{"compound": "trippkeite (CuAs2O4)", "method": "PBE+D3", "bulk modulus [GPa]": 31}
{"compound": "Ca2N", "space_group": "R-3m", "expt.": "bulk modulus = 45 GPa (synchrotron powder XRD in a diamond-anvil cell at room temperature)", "method": "r²SCAN", "bulk modulus [GPa]": 36}
{"compound": "Bi2MnTe4", "space_group": "R-3m, #166", "method": "r2SCAN0, Reuss's bound, as under hydrostatic pressure", "bulk modulus [GPa]": 20}
{"compound": "MgFe2O4", "space_group": "Imma, #74", "expt.": "MgFe2O4 (alloy, Fd-3m): bulk modulus = 176.3 GPa (ultrasonics at 300 MPa)", "method": "revPBE", "bulk modulus [GPa]": 149}
{"compound": "BiCuOSe", "space_group": "P4/nmm, #129", "expt.": "bulk modulus = 83 GPa (powder, synchrotron XRD in diamond anvil cell)", "method": "vdW-DF3-opt2", "bulk modulus [GPa]": 82}
{"compound": "1T-TiSe2", "space_group": "P-3m1", "method": "r2SCAN+D3, Reuss's bound, as under hydrostatic pressure", "bulk modulus [GPa]": 32}
{"compound": "L12 FeNi3", "space_group": "Pm-3m, #221", "method": "vdW-DF-cx", "bulk modulus [GPa]": 220}
{"compound": "AlB2-type TiB2", "space_group": "P6/mmm, #191", "expt.": "bulk modulus = 250 GPa (single crystal, 300 K, rectangular parallelepiped resonance)", "method": "PBE0", "bulk modulus [GPa]": 276}
{"compound": "Al", "space_group": "Fm-3m", "expt.": "bulk modulus = 70 GPa (approximate)", "method": "r2SCANh", "bulk modulus [GPa]": 95}
{"compound": "alpha-quartz-type GaAsO4", "space_group": "P3121", "method": "r2SCANh, Reuss's bound, as under hydrostatic pressure", "bulk modulus [GPa]": 36}
{"compound": "osbornite (TiN)", "expt.": "bulk modulus = 277 GPa", "method": "r2SCAN, Reuss's bound at 300 K", "bulk modulus [GPa]": 284}
{"compound": "cubic SrCl2", "expt.": "bulk modulus = 34.3 GPa (195 K, from ultrasonic pulse-echo elastic constants)", "method": "LDA", "bulk modulus [GPa]": 44}